Calculated properties

[AM05] ZrSrN2 (space group R-3m): average volume per atom = 14.4 Å³/atom
[LDA] ordered W0.5Mo0.5S2 (space group P-6m2), +2% biaxial strain parallel to (0001): computed minimum direct energy gap = 1.384 eV; vs lab value: unstrained W0.5Mo0.5S2 (alloy, 2H, P63/mmc): smallest direct gap 1.94 eV (80 K, reflectance spectroscopy)
[PBE] Ca2F3Cl (space group R3m), 6 GPa (remark: doubtful): mh* (harmonic average over directions) = 1.942 m_0
[LDA] CuFeSeTe (space group Pmm2), -1.6% biaxial strain in the (001) plane (remark: doubtful): DOS within ~0.4 eV of EF = 0.426 states/eV per atom
[revPBE] ZrSSe, 2D form, in the SnSSe lattice: computed electronic band gap = 0.80 eV
[MACE-MPA-0+D3(BJ) (machine-learned potential)] HfVO4 (space group P-4m2): average volume per atom = 10.3 Å³/atom
[optB88-vdW] MoTaS2Se2 (space group P-6m2): DOS within ~0.2 eV of EF = 0.451 states/eV per atom
[optB88-vdW] B2 PtAl (space group Pm-3m): average volume per atom = 15.1 Å³/atom
[r2SCAN] yttrium hexaboride (space group Pm-3m): E_form = -0.47 eV atom⁻¹
[PBEsol] Al2W3Ti3C4 (space group P-3m1): average volume per atom = 12.1 Å³/atom
[PBE] NbV2TiO8 (space group Cmmm), -1% [100] uniaxial strain: average volume per atom = 10.7 Å³/atom
[MACE-MPA-0+D3(BJ) (machine-learned potential)] InGaO3 (space group R32): average volume per atom = 11.4 Å³/atom; vs lab value: InGaO3 (P63/mmc): volume 11.42 Å³/atom (diffraction)
[PBEsol] AlZnMn6C2 (space group P4/mmm): crystallographic density Dx = 6.871 g/cm³, average nearest-neighbor distance = 2.040 Å, cell parameter a = 3.768 Å, cell parameter along the c axis = 7.591 Å, mean distance between the aluminum site and the 12 closest atoms = 2.645 Å
[PBE] ordered Fe3Ge0.5Si0.5 (space group P4/mmm), +2% biaxial strain parallel to (001): perpendicular strain ε⊥ along the (001) normal = -3.237 %
[r2SCAN] ordered In0.25Ga0.5Al0.25Sb (space group R3m), +1.5% biaxial strain parallel to (0001): average volume per atom = 31.3 Å³/atom
[GFN1-xTB (tight binding)] GaB5N4P2 (space group Cm): average volume per atom = 12.6 Å³/atom